Simulation summary

Task: estimate the GFN1-xTB (tight binding) result for tetragonal B2NP (#115) ((110)-plane biaxial strain: +1.5%).
Answer: E_strain 5.959 meV per atom and avg. in-plane stress (+ = tension) 7.119 GPa

Task: estimate the PET-OMAD-S (machine-learned potential) result for orthorhombic intermetallic Ru2CuAg (#47).
Answer: B_0 196 GPa

Q: What does DFT (PBEsol) give for Ba3P2O2Se6 (P-3m1)?
A: The E_f is -1.52 eV atom⁻¹.

Q: What does SevenNet-l3i5 (machine-learned potential) give for rhombohedral intermetallic BaAgCuZn (#160)?
A: The E_f is -0.15 eV atom⁻¹.

Q: What does DFT (LDA) give for tetragonal intermetallic TaNi (#123)?
A: The B_0 is 241 GPa.

Q: What does r²SCAN+rVV10 give for trigonal Zr2Pt2Se7Te (#156) (uniaxial strain ε = +1% along [1-100])?
A: The DOS within ~0.4 eV of E_F is 0.205 states/eV per atom.

Task: estimate the DFT (r2SCAN) result for rhombohedral erbium aluminate (#167).
Answer: E_f -3.71 eV atom⁻¹

Q: What does r²SCAN+rVV10 give for hexagonal intermetallic ZrAgCu (#187)?
A: The volume per atom is 16.7 Å³/atom.

Q: What does DFT (r2SCAN) give for monoclinic Rb2KInI4 (rubidium potassium indium iodide) (#10)?
A: The E_f is -1.53 eV atom⁻¹.

Q: What does DFT (PBEsol) give for tetragonal intermetallic ScZrAuZn (#99)?
A: The wavenumber of the lowest-lying optical phonon at the Brillouin zone centre (negative if imaginary) is 90.56 cm⁻¹.

Q: What does PET-OMat-S (machine-learned potential) give for cubic intermetallic MnCo3 (#221)?
A: The wavenumber of the lowest-lying optical phonon at the Brillouin zone centre (negative if imaginary) is 223.1 cm⁻¹.

Task: estimate the r²SCAN+D4 result for rhombohedral β-CuCNS (uniaxial strain ε = +2% along [11-20]) (remark: without LO-TO splitting).
Answer: highest Γ-point phonon frequency 2205 cm⁻¹
In the lab, unstrained CuCNS (3-layer polytype, R3m) shows a highest zone-centre phonon of 2173 cm⁻¹ (powder, Raman).